Calculated properties

* ordered GaP0.4As0.6 in Cm, no. 8, +4.5% uniaxial deformation along [100], cell otherwise fixed: HSE06@PBE calculated band gap 1.24 eV [measured: unstrained GaP0.4As0.6 (alloy, F-43m): band gap = 1.91 eV (300 K)]
* titanium orthosilicate in P2, no. 3: PBE formation energy -2.91 eV/atom
* nantokite (copper(I) chloride): PBE elastic constant C44 15.12 GPa, transverse speed of sound in a polycrystal 1.592 km/s, elastic Debye temperature 197.2 K [measured: C44 = 14.5 GPa (sphalerite, 300 K), transverse speed of sound = 1.456 km/s (zincblende, Hill average from single-crystal stiffnesses, ultrasonic pulse), Debye temperature = 179 K]
* Al3Ag in Pm-3m, no. 221, at the lattice parameters of Pt3Ag: PBEsol mean distance to the nearest neighbour 2.785 Å, mean distance from the Al site to its 12 nearest neighbours 2.785 Å
* ordered In0.5Ga0.5P0.5As0.5 in Pm, no. 6: HSE06@PBE calculated band gap 1.19 eV
* TiSi7C8 in P3m1, no. 156: LDA lattice constant a 3.085 Å, lattice constant c 20.38 Å, density 3.367 g/cm³, mean distance to the nearest neighbour 1.887 Å
* GeSi2N4 in P21/m, no. 11, ε_[001] = +1.6%, uniaxial: PBE volume 11.4 Å³/atom
* orthorhombic lanthanum dititanate in Cmc21, no. 36: r²SCAN0 calculated smallest direct gap 5.744 eV [measured: La2Ti2O7 (monoclinic perovskite, P21): band gap = 3.8 eV]